Calculated properties

Measurements on NbN (Fm-3m) at ambient pressure find a volume of 10.57 Å³/atom (diffraction). We ran PET-OMAD-S (machine-learned potential) on niobium nitride (NbN) (Fm3̄m, #225) (at a pressure of 10 GPa) and found that its volume is 10 Å³ per atom.
When CaGa2P2 (P63/mmc) (+2.4% biaxial strain in the (0001) plane) is calculated with DFT-PBE, the energy relative to the unstrained cell is 10.37 meV/atom and the mean in-plane stress, positive in tension is 3.211 GPa.
We ran PET-MAD-S 1.6 (machine-learned potential) on TaWCN (R3m) (-1.5% uniaxial strain along [0001]) and found that its volume is 11 Å³ per atom.
We ran EAM (force field) on Fe₉Pt₂Pd (P4/mmm, #123) (under biaxial strain of +1.5% in the (100) plane) and found that its energy relative to the unstrained cell is 1.032 meV/atom and its mean in-plane stress, positive in tension is 0.679 GPa.
When RhNiCuAl₃ (Cmcm, #63) is calculated with DFT (r2SCAN), the volume is 13 Å³ per atom.
When NbMoAs4 (Cm) (+2.4% uniaxial strain along [010], other dimensions held) is calculated with DFT (r2SCAN), the mean distance to the nearest neighbour is 2.608 Å, the shortest distance from Nb to its first shell of neighbours is 2.677 Å and the longest distance from Nb to its first shell of neighbours is 3.458 Å.
When zinc-blende gallium bismuthide is calculated with DFT-PBE, the formation energy is 0.0 eV per atom.
We ran GFN1-xTB (tight binding) on Ga₇AlP₂As₆ (R3, #146) and found that its lowest optical phonon at the zone centre (negative if imaginary) is 58.10 cm⁻¹.
We ran DFT-PBEsol on Ba₂ScNbO₆ (P4/mmm, #123) (+2% [110] uniaxial strain) and found that its energy relative to the unstrained cell is 4.017 meV/atom and its uniaxial stress, positive in tension is 4.858 GPa.
We ran DFT-PBEsol on GaBSF4 (F-43m) (on the lattice of InBSF4) (remark: doubtful) and found that its density of states within about 0.2 eV of the Fermi level is 0.182 states/eV per atom.
When TaRu (R-3m) is calculated with rev-vdW-DF2 (remark: doubtful: it includes the strain energy of another functional's geometry), the formation energy is 0.0 eV per atom.
We ran DFT-PBEsol on ZrSnTe₄ (P4̄m2, #115) and found that its density of states within about 0.2 eV of the Fermi level is 0.566 states/eV per atom.
We ran rev-vdW-DF2 on BaTaO₃ (Pm3̄m, #221) (under biaxial strain of +1% in the (111) plane) and found that its volume is 14 Å³ per atom.
When CrFe3O6 (R3) is calculated with DFT-PBE, the formation energy is -1.4 eV per atom.
We ran DFT-PBE on calcium metatantalate (CaTa₂O₆) (P4₂/mnm, #136) (under biaxial strain of +2.4% in the (100) plane) and found that its lattice constant c is 9.863 Å, its density is 6.962 g/cm³, its mean distance to the nearest neighbour is 2.048 Å, its shortest distance from Ta to its first shell of neighbours is 2.013 Å, its longest distance from Ta to its first shell of neighbours is 2.042 Å and its strain normal to the (100) plane is -2.567 %.
When ordered W₀.₅Mo₀.₅Se₂ (P6̄m2, #187) (under biaxial strain of +0.75% in the (0001) plane) is calculated with PBE+D3(BJ), the lattice constant a is 3.304 Å, the lattice constant c is 12.72 Å, the density is 8.225 g/cm³, the mean distance to the nearest neighbour is 2.537 Å, the shortest distance from Se to its first shell of neighbours is 2.533 Å and the longest distance from Se to its first shell of neighbours is 2.540 Å.